We ran HSE06+D3 on C₃H₉ClSn (space group P2₁/m) and found that its calculated VBM–CBM gap is 6.05 eV.

We ran DFT-r2SCAN on BaTiAs₂O₈ (space group P3̄) (ε_biax = +4.5% in the (0001) plane) and found that its energy difference ΔE with respect to the unstrained lattice is 10.86 meV per atom and its ⟨σ∥⟩ (tension positive) is 2.785 GPa.

We ran N12 on CoNi3 (space group P-6m2) (+0.5% biaxial strain in the (0001) plane) (remark: doubtful: the average over energy may be far from the value at the Fermi level itself, and can even change the other way) and found that its DOS near EF (about ±0.2 eV) is 1.486 states/eV per atom.

When Ag₆PO₅Br (space group F4̄3m) is calculated with SG4, the minimum optical phonon frequency ω_min at the Γ point (imaginary modes negative) is -53.67 cm-1.

When Mg4Ni3In (space group P4/mmm) is calculated with rSCAN, the DOS near EF (about ±0.2 eV) is 0.444 states/eV per atom.

We ran DFT-r2SCAN on AgAuNiSn (space group P3m1) and found that its average volume per atom is 17.7 A^3/atom.

When Ba₂CdWO₆ (space group Fm3̄m) (at the lattice parameters of Ba₂MnWO₆) is calculated with DFT-PBEsol (remark: without LO-TO splitting), the highest Γ-point phonon frequency is 907 cm-1. Experiment gives unstrained Ba2CdWO6 (Fm-3m) a highest zone-centre phonon of 845 cm⁻¹ (powder, Raman).

We ran DFT-PBEsol on La₅InSe₄ (space group I4/m) (ε_[110] = +1%, uniaxial) and found that its DOS near EF (about ±0.2 eV) is 0.487 states/eV per atom, its energy difference ΔE with respect to the unstrained lattice is 0.678 meV per atom and its uniaxial stress σ (positive in tension) is 0.783 GPa.

We ran rev-vdW-DF2 on N₂Te₃O (space group Cc) and found that its heat of formation is 0.31 eV/atom.

When CuGeO₃ (copper germanate) (space group R3c) is calculated with DFT (LDA) (remark: doubtful: the run may have ended in a false, metastable or unconverged electronic or spin state), the DOS near EF (about ±0.2 eV) is 0.851 states/eV per atom and the maximum site-projected spin moment is 0.000 μ_B.

We ran DFT-HSE06 on Sc5Ag4Tl (space group P4/mmm) and found that its average volume per atom is 20.8 A^3/atom.

When L12 FePd₃ is calculated with LAK, the heat of formation is -0.14 eV/atom. Experimentally, it has a formation enthalpy of -63.99 kJ/mol (high-temperature direct synthesis calorimetry).

We ran DFT-r2SCAN on ordered Ge₂.₅Si₂.₅C (space group Cm) (ε_[010] = +2.4%, uniaxial) and found that its unit-cell parameter a is 18.99 Å, its lattice parameter b is 3.725 Å, its lattice constant c is 6.397 Å, its calculated density is 4.091 g/cm^3, its average nearest-neighbour interatomic distance is 2.146 Å and its minimum first-shell distance around Si is 1.970 Å.

When YAu₃As₂ (space group C2/m) is calculated with optPBE-vdW (remark: doubtful: it includes the strain energy of another functional's geometry), the heat of formation is -0.36 eV/atom.

We ran PET-OMat-S (machine-learned potential) on CaSi₂ (calcium disilicide) (space group P4₂/mnm) and found that its heat of formation is 0.35 eV/atom. In the lab, CaSi2 (C12, R-3m) shows a formation enthalpy of -0.522 eV/atom (298 K).

When Ta2MoO8 (space group Cmm2) is calculated with PBEsol+U, the harmonic mean of the directional hole effective masses is 2.293 m₀.